Computed values

Fe2CoNi (No. 99), +1.5% uniaxial strain along [100], other dimensions held | PBEsol | density of states within about 0.4 eV of the Fermi level 1.071 states/eV per atom | spin polarisation near the Fermi level -34.14 % | largest spin moment on one atom 2.613 μB | uniaxial stress, positive in tension 4.302 GPa
bcc Co | PBE | density of states within about 0.2 eV of the Fermi level 1.436 states/eV per atom | mean Fermi velocity 3.332 10⁵ m/s | spin polarisation near the Fermi level -79.70 % | largest spin moment on one atom 1.809 μB; vs measured: Co (Im-3m): ordered moment 1.7 μB (film, for Co)
Mg3ZnSn2O8 (R-3m) | AM05 | formation energy -2.02 eV per atom
ordered Si0.25Ge0.75 (No. 115) | PBEsol | bulk modulus 74 GPa